Calculated properties

r²SCAN+U gives MnFe2TcO6 [Pc] a maximum atomic magnetic moment μ_max of 4.01 μB, a volume magnetization μ0M of 0.00 T and an energy of the lowest non-ferromagnetic order relative to the ferromagnetic state of -234 meV per magnetic atom.

r2SCAN meta-GGA predicts that Mn1 Re3 V2 [P-3m1, no. 164] has a V/N of 13.7 A^3/atom.

r²SCAN+rVV10 predicts that As1 S3 Sb1 [P21/c, no. 14] has a formation enthalpy of -0.22 eV atom⁻¹.

r2SCAN meta-GGA gives Cs1 F5 Mn2 [Pmmm, no. 47] a maximum atomic magnetic moment μ_max of 4.16 μB, a volume magnetization μ0M of 0.00 T and an energy of the lowest non-ferromagnetic order relative to the ferromagnetic state of -38 meV per magnetic atom.

GGA-PBE predicts that Mn2 Te3 V1 [R3m, no. 160] has a V/N of 23.4 A^3/atom.

r²SCAN+rVV10 gives ordered BaHf0.5Ti0.5Se3 [Cm, no. 8] a mass per unit volume of 5.96 g/cm3, an energy above the convex hull of competing phases of 27 meV/atom and a crystal binding energy relative to isolated atoms of 5.06 eV atom⁻¹.

r2SCAN meta-GGA predicts that Ca2NiIrO6 [P21/c] has a formation enthalpy of -1.95 eV atom⁻¹.

r2SCAN meta-GGA predicts that As2 Eu1 Ir1 Ru1 [I-4m2, no. 119] has a net magnetization of 1.42 μB/atom.

r²SCAN+U gives Cr1 Mn2 O6 Ru1 [R3, no. 146] a net magnetization of 0.40 μB/atom.

r2SCAN meta-GGA gives Al1 B1 Ba1 O4 [Cm, no. 8] a net magnetization of 0.00 μB/atom.

r2SCAN meta-GGA predicts that Cs2 Li1 Sb2 Y1 [P-4m2, no. 115] has a net magnetization of 0.00 μB/atom.

GGA-PBE gives Sc2O3 [Pbcn] a V/N of 11.5 A^3/atom. As measured, Sc2O3 (Ia-3) has a volume of 11.80 Å³/atom (diffraction).